First-principles data

| Formula | Space group | System | Theory | Calculated smallest direct gap [eV] | lab value |
|---|---|---|---|---|---|
| AlBNP | P6̄m2 | - | DFT-LDA | 0.922 | - |
| SnMgGe₂O₄ | I4mm | at 0.5 GPa | r2SCAN0 | 2.950 | - |
| PbTiSr₂O₆ | Fm3̄m | on the lattice of Ba2TiPbO6 | LAK | 1.627 | - |
| CdHgZn2S4 | Cm | at 1.5 GPa | PBE+D3(BJ) | 0.884 | - |
| BaSrTi2O6 | Cm | -1% biaxial strain in the (001) plane | DFT (PBEsol) | 2.309 | BaSrTi2O6 (alloy, Pm-3m): smallest direct gap = 3.96 eV (film, optical transmittance) |
| GaRbO₂ | Fd3̄m | +2% biaxial strain in the (001) plane | HSE06@PBE | 4.179 | - |
| ordered Sn₀.₅Ge₀.₅O | Pmn2₁ | - | rev-vdW-DF2 | 2.247 | - |
| Na2TaNbO6 | P4/mmm | - | DFT (PBEsol) | 2.002 | - |